Calculated properties

Q: What does HSE06 give for cubic perovskite RbCaH$_{3}$ (+2.4% biaxial strain in the (001) plane)?
A: The calculated VBM–CBM gap is 4.5 eV.

Task: estimate the DD-r2SCANH result for LuAlH$_{6}$ [R$\bar{3}$m] (at 6 GPa).
Answer: calculated VBM–CBM gap 3.4 eV

Task: estimate the TM result for Sn2Pb3Si3 [Amm2] (-0.75% biaxial strain in the (001) plane).
Answer: calculated VBM–CBM gap 0.0 eV

Q: What does HSE12+SOC give for Ta$_{5}$W$_{3}$N$_{6}$ [C2/m]?
A: The calculated VBM–CBM gap is 0.0 eV.

Q: What does HSE06 give for 8H-SiC [P63mc] (+3.6% shear strain between [11-20] and [1-100])?
A: The calculated VBM–CBM gap is 2.4 eV.
When unstrained SiC (8H, P63mc) is measured, the band gap is 2.86 eV (indirect, exciton gap).

Q: What does HSE06 give for KLiNb2S6 [R3] (+3% biaxial strain in the (10-10) plane)?
A: The calculated VBM–CBM gap is 2.0 eV.

Q: What does LDA give for MnTeS$_{2}$ [R$\bar{3}$m] (-1% biaxial strain in the (0001) plane)?
A: The calculated VBM–CBM gap is 0.0 eV.

Q: What does TPSS give for Ge$_{3}$Si$_{4}$C$_{3}$ [R3m]?
A: The calculated VBM–CBM gap is 0.0 eV.

Q: What does HSE06 give for Mn5Mo2 [I4/mmm]?
A: The calculated VBM–CBM gap is 0.0 eV.

Task: estimate the BLYP result for Fe$_{4}$Co$_{2}$PdNi [Amm2].
Answer: calculated VBM–CBM gap 0.0 eV

Q: What does GW (G₀W₀@PBEsol) give for MgZn$_{2}$O$_{3}$ [I$\bar{4}$m2] (-1% biaxial strain in the (110) plane)?
A: The calculated VBM–CBM gap is 3.0 eV.
As measured, MgZn2O3 (alloy, P63mc) has a band gap of 3.99 eV (film, optical transmission).

Q: What does HSE06 give for CaCl$_{2}$ [Pnma]?
A: The calculated VBM–CBM gap is 7.1 eV.
Experimentally, CaCl2 (Pnnm) has a band gap of 10.5 eV (single crystal, XPS and quantum yield).

Q: What does GW (G₀W₀@r2SCAN) give for CdHg$_{3}$Zn$_{4}$Se$_{8}$ [P3m1] (-1.6% biaxial strain in the (10-10) plane)?
A: The calculated VBM–CBM gap is 0.5 eV.

Task: estimate the r2SCANh result for CsNa2AgO2 [I4/mmm].
Answer: calculated VBM–CBM gap 3.0 eV

Q: What does PBE0-1/3 give for CdAl$_{4}$SbAs$_{3}$Se [Pm] (+0.75% biaxial strain in the (100) plane)?
A: The calculated VBM–CBM gap is 2.8 eV.

Q: What does r2SCAN+SOC give for FePt3 [I4/mmm]?
A: The calculated VBM–CBM gap is 0.0 eV.